Calculations on monoclinic Pt₂₃OsCo₂₄ (space group Cm) with r²SCAN yield a formation energy from the elements of -0.1 eV atom⁻¹.

With r²SCAN, we obtain for tetragonal TiSc₄N₅ (space group I4/mmm) (remark: 100% if the elements aren't told apart) a percentage of total facet area from the dominant form in the equilibrium morphology of 67 %.

When MgTe (P63mc) is measured, the volume is 32.42 Å³/atom (diffraction). With r2SCAN+rVV10, we obtain for MgTe (space group R-3) a V/N of 38 Å^3/atom.

With HSE06, we obtain for trigonal Zn₃TeSe₂ (space group P3m1) a calculated direct band gap of 1.38 eV and a calculated band gap in the presence of spin-orbit coupling of 1.07 eV.

Measurements on GeO2 (amorphous) find a linear thermal expansion coefficient of 7.1 10⁻⁶/K. Measurements on GeO2 (rutile, P42/mnm) find a Grüneisen parameter of 1.166 (293 K, thermal, from Hill average bulk modulus, ultrasonic pulse) and a linear thermal expansion coefficient of 6.1 10⁻⁶/K (in the basal plane, 298 K). With r2SCAN, quasi-harmonic to first order, we obtain for hexagonal GeO₂ an α_V/3 at 300 K (r2SCAN) of 8.1 ppm/K, a linear thermal expansivity α averaged from 300 K to 1000 K using the r2SCAN meta-GGA of 9.6 ppm/K, an average Grüneisen parameter at 300 K (r2SCAN) of 0.45, an isochoric temperature derivative of pressure at 300 K from r2SCAN of 0.95 MPa/K, a linear thermal expansion coefficient along the a axis at 300 K (r2SCAN) of 11.0 ppm/K and a linear thermal expansion coefficient along the b axis at 300 K (r2SCAN) of 11.0 ppm/K.

With r2SCAN+rVV10, we obtain for rhombohedral Pt₂CsSe₃ (space group R3̄m) a density of 7.55 g/cc, an energy above the lowest-energy combination of other phases of -33 meV atom⁻¹ and a cohesive energy E_c of 4.28 eV atom⁻¹.

With HSE06, we obtain for orthorhombic InCdBr₃ (space group Pnma) a calculated direct band gap of 2.91 eV and a calculated band gap in the presence of spin-orbit coupling of 2.63 eV.

Calculations on monoclinic La₆N₅F (space group C2/c) with r²SCAN yield a calculated E_g of 0.0 eV.

With HSE06, we obtain for triclinic Sn₃ZnAg₇GdTe₄Se₈ (space group P1) a calculated direct band gap of 1.06 eV.

With an optimally tuned hybrid with spin-orbit coupling, we obtain for monoclinic TiAlRbO₄ (space group P2₁/m) a calculated E_g of 6.2 eV.

With r²SCAN, we obtain for cubic In₂SiF₆ (space group Fm3̄m) a bulk modulus B_0 of 24 GPa.

With r²SCAN, we obtain for Y4O4(O2)F2 (space group R-3m) a calculated E_g of 3.6 eV.

With r²SCAN, we obtain for Mg2PdO4 (space group Imma) a formation energy from the elements of -1.9 eV atom⁻¹.

With HSE06, we obtain for GdSc15O24 (space group C2) a calculated E_g of 5.7 eV.

Calculations on rhombohedral Al₂CdSe₂S₂ (space group R3̄m) with HSE06+D3 yield a calculated E_g of 2.7 eV.

Calculations on MnPt4 (space group P2/m) with r²SCAN yield a bulk modulus B_0 of 233 GPa.

Experiment gives SiC (phase not stated) a density of 3.16 g/cm³ (ceramic, 293 K, sintered). Experiment gives SiC (zincblende, F-43m) a cohesive energy of 6.15 eV per atom. Calculations on orthorhombic SiC (space group Cmc2₁) with r²SCAN yield a density of 3.14 g/cc and a cohesive energy E_c of 6.37 eV atom⁻¹.

Calculations on trigonal SnLi₂F₆ (space group P3̄1m) with HSE06 yield a calculated E_g of 7.8 eV.

Calculations on InAlP2 (space group Pmc21) with r²SCAN yield a G-modulus of 41 GPa and a Young's modulus (Y) of 105 GPa.

With r²SCAN, we obtain for ScNbN2 (space group P63/mmc) a density of 6.38 g/cc, an energy above the lowest-energy combination of other phases of -107 meV atom⁻¹ and a cohesive energy E_c of 6.88 eV atom⁻¹.

Calculations on triclinic Zr₃Y₄O₁₂ (space group P1̄) with r²SCAN yield a bulk modulus B_0 of 169 GPa.

With r²SCAN, we obtain for monoclinic GeSiB₅ (space group P2₁/c) a net magnetic moment μ of 0.0 Bohr magnetons per atom.

Calculations on monoclinic Al₃Be₂Mg₂Li₃S₁₀ (space group P2₁) with HSE06 yield a calculated direct band gap of 5.18 eV.

Calculations on rhombohedral YCaSi₂Te₆ (space group R3) with r2SCAN+rVV10 yield a bulk modulus B_0 of 26 GPa.